Computed values

- K$_2$Li$_2$PaS$_4$ in C2/m: r2SCAN calculated energy gap 0.8 eV
- Na$_2$GdTbO$_4$ in I$\bar{4}$m2: r2SCAN first-neighbor distance r(Tb–O) 2.29 Å, first-neighbor distance r(Gd–O) 2.33 Å, first-neighbor distance r(Na–O) 2.33 Å
- Ca$_2$LaAgS$_4$ in P2/m: r2SCAN first-neighbor distance r(Ca–S) 2.81 Å, first-neighbor distance r(La–S) 2.86 Å, first-neighbor distance r(Ag–S) 2.88 Å
- Sr$_5$Co$_2$N$_4$ in P4/ncc: r2SCAN m$_e$* (∥ ab) 1.4 mₑ, electron effective mass along c 1.9 mₑ
- Tl$_5$SbO$_5$ in Cmc2$_1$: r2SCAN m$_e$* (DOS) 0.95 mₑ, conduction-band effective DOS at 300 K 2.3e+19 cm⁻³, energy separation to the next conduction band 0.04 eV, effective mass of holes 2.4 mₑ, density-of-states mass m$_d$* for holes 3.0 mₑ, effective DOS N$_v$ (T = 300 K) 1.3e+20 cm⁻³
- HfO(SO4) in Pnma: r2SCAN m$_e$* (DOS) 1.7 mₑ, conduction-band effective DOS at 300 K 5.7e+19 cm⁻³, energy separation to the next conduction band 0.00 eV, effective mass of holes 1.8 mₑ, density-of-states mass m$_d$* for holes 7.8 mₑ, effective DOS N$_v$ (T = 300 K) 5.5e+20 cm⁻³
- MgNiIn5 in P4/mmm: r2SCAN Ni 3d projected DOS at the Fermi level (states/eV per Ni atom) 0.52, In 5s projected DOS at the Fermi level (states/eV per In atom) 0.12, In 5p projected DOS at the Fermi level (states/eV per In atom) 0.27
- C15 LuFe$_2$ in Fd$\bar{3}$m: r2SCAN site-resolved magnetic moment (Lu) -0.47 μB, site-resolved magnetic moment (Fe) 2.51 μB [measured: ordered moment = 1.69 μB (polycrystal, for Fe, 4.2 K, 57Fe spin-echo NMR)]